Simulation summary

- wurtzite zinc(II) selenide, start: r²SCAN: G0W0 from r2SCAN least direct gap by G0W0 from r2SCAN 2.70 eV, excess of the least direct gap over the band gap by G0W0 from r2SCAN 0.00 eV [measured: band gap 2.8 eV (wurtzite, 0 K, direct)]
- Sb2Te3 in Pnma: strained cells' levels (r2SCAN, without spin-orbit coupling) electrons' deformation potential 1.9 eV
- intermetallic Pd2NbAl(001) in P4/mmm: r²SCAN surface energy 2.01 J/m²
- hafnium platinum carbide Hf6PtC4 in Cmcm: HSE formation energy -1.03 eV per atom
- zirconium tantalum carbide Zr2TaC3 in Immm: r²SCAN volume 12.3 Å³ per atom
- barium calcium zirconium oxide BaCaZr2O6 in Imm2: an optimally tuned hybrid (PBE-based) tuned share of exact exchange at short range 24.6 %, spread of the Wannier function that it's tuned on 1.70 Å²
- gallium tantalate in I4_1md: r2SCAN+U volume 10.8 Å³ per atom
- In2SbAs in I-42d: Boltzmann equation in r2SCAN+rVV10 (remark: without scattering by electrons) ratio of the best direction's lattice thermal conductivity to the worst's at 300 K by the Boltzmann equation in r2SCAN 1.05, lattice thermal conductivity in its worst direction at 300 K by the Boltzmann equation in r2SCAN 12.13 W/(m K), mean lattice thermal conductivity in r2SCAN with dispersion forces at 300 K 12.5 W/(m K)
- Hf3O3N2 in Cmcm: Boltzmann equation in the hybrid HSE06 share of the lattice thermal conductivity that is tunnelling between modes at 300 K by the Boltzmann equation in HSE06 1.96 %, ratio of the best direction's lattice thermal conductivity to the worst's at 300 K by the Boltzmann equation in HSE06 1.43, lattice thermal conductivity in its worst direction at 300 K by the Boltzmann equation in HSE06 12.89 W/(m K), mean width of the phonons, as a share of their frequency, at 300 K by the Boltzmann equation in HSE06 1.33 %, mean lattice thermal conductivity at 300 K by the Boltzmann equation in HSE06 16.21 W/(m K), mean lattice thermal conductivity in HSE06 at 300 K in grains of 20 nm 4.56 W/(m K)
- lithium palladium hydride Li2PdH2 in I4/mmm: GGA-PBEsol resistivity at 300 K 10.5 μΩ cm
- Ga4Se3S in P63mc: r²SCAN electronic permittivity by r2SCAN 6.54
- intermetallic Ti2VMo2 in R-3m: r²SCAN volume 15.4 Å³ per atom
- Sc5Se6 in C2/m: isotropic Eliashberg theory in r2SCAN superconducting temperature by isotropic Eliashberg theory 0.2 K
- Cs3O in P63/mcm: rev-vdW-DF2 volume 57.6 Å³ per atom
- rubidium copper hafnium selenide RbCuHfSe3 in P2_1/m: HSE theoretical least direct gap 1.19 eV [measured: RbCuHfSe3 (Cmcm): band gap 1.2 eV (powder, diffuse reflectance)]
- yttrium zirconium oxide Y3ZrO in Pm-3m: r2SCAN, at 300 K with vibrations volume at 300 K with vibrations by r2SCAN 23.61 Å³ per atom
- gallium aluminum oxide Ga2Al4O9 in P-3c1: r2SCANh static dielectric constant 11.0
- ZrIr in Pm-3m, (110) surface: r²SCAN surface energy 1.36 J/m²
- Ge3TeSe2(10-12) in P3m1: r2SCAN+rVV10 surface energy 0.35 J/m²
- strontium aluminum oxide Sr2Al6O11 in Pnnm: PBE0, of the electrons alone, at long wavelengths birefringence 0.007, refractive index 1.679
- scandium cobalt germanide Sc3Co2Ge3 in Cmcm: r2SCAN+rVV10 ratio of the second-greatest to the greatest of the three principal plasma energies 0.44, share of sunlight that a flat surface absorbs 49 %, transmittance of daylight through a film 10 nm thick 30 %, plasmonic quality −ε1/ε2 at 633 nm 0.00, reflectance at 633 nm 49 %, contrast of the reflectance between polarisations at 633 nm 3 points
- Zn3Ga2O6 in R3m, (11-20) surface: r²SCAN ionization potential 6.11 eV
- sodium copper phosphide Na2CuP in Cmcm: HSE theoretical least direct gap 1.47 eV, density 2.95 g/cm³, energy above competing phases -40 meV/atom
- Ga2AsP in P-4m2, temperature: 300: Boltzmann equation in r2SCAN mean lattice thermal conductivity in r2SCAN at 300 K 37.11 W/(m K), lattice thermal conductivity in its worst direction at 300 K by the Boltzmann equation in r2SCAN 30.63 W/(m K), ratio of the best direction's lattice thermal conductivity to the worst's at 300 K by the Boltzmann equation in r2SCAN 1.32, mean width of the phonons, as a share of their frequency, at 300 K by the Boltzmann equation in r2SCAN 0.52 %, share of the lattice thermal conductivity that is tunnelling between modes at 300 K by the Boltzmann equation in r2SCAN 0.21 % [measured: GaP0.5As0.5 (alloy, F-43m): thermal conductivity 0.14 W/(cm K) (polycrystal, 273 K, Te-, Se- or Si-doped, n = 2-4e18 cm-3)]